* Cd$_{2}$ZnTe$_{3}$ [I-4m2, no. 119], under uniaxial strain of -3% in the [001] direction: HSE06@PBE calculated smallest direct gap 1.603 eV
* AgTlI$_{2}$ [I4/mcm, no. 140], (001) plane strained biaxially by +0.5%: HSE06@PBE calculated smallest direct gap 1.806 eV
* PbS [P63mc]: revPBE calculated smallest direct gap 1.504 eV [measured: PbS (rocksalt, Fm-3m): smallest direct gap 0.41 eV (300 K)]
* GaAl3N4 [Pm]: HSE06+D3(BJ)-ATM calculated smallest direct gap 4.932 eV [measured: GaAl3N4 (alloy, P63mc): band gap 5.2 eV (film, doped, 295 K, photoluminescence)]